Calculated properties

* InSe (indium(II) selenide), 2D form: GGA-PBEsol electron affinity 3.7 eV
* HgO (space group P3221): revPBE+D3(BJ) calculated band gap 1.2 eV [experimental value: HgO (Pnma): band gap 2.19 eV (powder, photoconductivity)]
* low kalsilite (KAlSiO₄), (112̄0)-plane biaxial strain: -3%: GLLB-SC (remark: doubtful) hole mass (harmonic mean over directions) 2.388 m_e
* Hf₂VPtSi₄ (space group #6): r²SCAN density of states within about 0.2 eV of the Fermi level 0.510 states/eV per atom